Calculated properties

Mg2HfZrN4 in P2/m
functional: PBEsol
remark: without LO-TO splitting
highest Γ-point phonon frequency: 649 cm⁻¹

Ti$_2$Ag$_3$ in C2/m
functional: PBEsol
remark: without LO-TO splitting
highest Γ-point phonon frequency: 224 cm⁻¹

Pb$_6$CdSTe$_6$ in R3m, +1.5% biaxial strain parallel to (0001)
functional: MACE-MPA-0 (machine-learned potential)
remark: without LO-TO splitting
highest Γ-point phonon frequency: 200 cm⁻¹

MnPt$_5$ in Cmmm, +2% biaxial strain parallel to (010)
functional: PBEsol
remark: without LO-TO splitting
highest Γ-point phonon frequency: 216 cm⁻¹

Cs$_2$NaGaF$_6$ in Fm$\bar{3}$m
functional: r2SCAN
remark: without LO-TO splitting
highest Γ-point phonon frequency: 496 cm⁻¹

TiMnRhSn in F$\bar{4}$3m
functional: r2SCAN
remark: without LO-TO splitting
highest Γ-point phonon frequency: 250 cm⁻¹

Ge$_2$C$_3$ in C2/m
functional: PBEsol
remark: without LO-TO splitting
highest Γ-point phonon frequency: 910 cm⁻¹

RbAg$_2$YCl$_6$ in R$\bar{3}$
functional: PBEsol
remark: without LO-TO splitting
highest Γ-point phonon frequency: 251 cm⁻¹

AuRhS$_2$ in R$\bar{3}$m
functional: HISS
remark: without LO-TO splitting
highest Γ-point phonon frequency: 458 cm⁻¹

Zn2SiO4 in I-42d
functional: PBEsol
remark: without LO-TO splitting
highest Γ-point phonon frequency: 904 cm⁻¹

Ga$_2$Al$_3$P$_3$As$_2$ in R3m, +0.5% biaxial strain parallel to (0001)
functional: PBEsol
remark: without LO-TO splitting
highest Γ-point phonon frequency: 443 cm⁻¹

tetragonal Cu$_2$CdGeSe$_4$, uniaxial strain ∥ [100]: +0.8%
functional: PBEsol
remark: without LO-TO splitting
highest Γ-point phonon frequency: 259 cm⁻¹
measured: unstrained Cu2CdGeSe4 (Pmn21): highest zone-centre phonon 277 cm⁻¹ (powder, 295 K, micro-Raman)